Simulation summary

CaPdP in P63/mmc, -2% equibiaxial strain in (10-10); rMS-RPBEl; atomic volume 20 Å³/atom
EuPd2Si2 in P4/nmm; DFT-PBEsol; atomic volume 17 Å³/atom
MnRh2Al4 in R-3m; DFT-PBEsol; atomic volume 15 Å³/atom
BaMgTe2 in P4/mmm; TPSSh; atomic volume 37 Å³/atom
TaCo3 in P63/mmc; DFT-HSE06; atomic volume 11 Å³/atom [experiment: TaCo3 (Pm-3m): volume = 12.36 Å³/atom (diffraction)]
Fr2TeCl6 in Fm-3m, +2.4% equibiaxial strain in (110); DFT-r2SCAN; atomic volume 35 Å³/atom
CsRb3P2Br10 in Pmm2; r2SCAN+D4; atomic volume 36 Å³/atom
Ga2SiGeO6 in P31m, at 6 GPa; DFT-HSE06; atomic volume 12 Å³/atom
Y5CoHg4 in P4/mmm; PET-OMat-S (machine-learned potential); atomic volume 24 Å³/atom
MgHfPtZn in P42/mmc, +2.4% equibiaxial strain in (001); r2SCAN+rVV10; atomic volume 17 Å³/atom
Lu3Ru2Zn4 in C2/m; DFT-HSE06; atomic volume 19 Å³/atom
Ag2Zn2AlGaTe6 in P1; DFT-r2SCAN; atomic volume 30 Å³/atom
ScNiTiSi2 in C2/m; DFT-PBEsol; atomic volume 15 Å³/atom
MnFe3Te4 in P-42m; DFT-r2SCAN (remark: doubtful); atomic volume 27 Å³/atom
ZnHg3STe3 in R3m; SevenNet-0 (machine-learned potential); atomic volume 32 Å³/atom
TaNb2Mn3 in I4/mmm; DFT-r2SCAN; atomic volume 14 Å³/atom
RuFe2AlC in P4/mmm; MACE-MPA-0 (machine-learned potential); atomic volume 11 Å³/atom
Mg3Nb6O11 in P-3m1, -1.5% equibiaxial strain in (0001); DFT-HSE06; atomic volume 11 Å³/atom [experiment: unstrained Mg3Nb6O11 (P-3m1): volume = 11.80 Å³/atom (diffraction)]
simple cubic As; r2SCAN+rVV10; atomic volume 20 Å³/atom [experiment: As (R-3m): volume = 21.53 Å³/atom (diffraction)]
ScHfBi in P4/nmm; PET-OMAD-S (machine-learned potential); atomic volume 23 Å³/atom
wolframite-type MgWO4 in P2/c, -0.75% [100] uniaxial strain; DFT-PBEsol; atomic volume 11 Å³/atom [experiment: unstrained MgWO4 (P2/c): volume = 11.00 Å³/atom (diffraction)]
BaAuAlH6 in F-43m; DFT (LDA); atomic volume 12 Å³/atom
TaRh3B in Pm-3m; DFT-r2SCAN; atomic volume 13 Å³/atom
IrAl8 in I4/mmm, -0.75% equibiaxial strain in (110); HISS; atomic volume 15 Å³/atom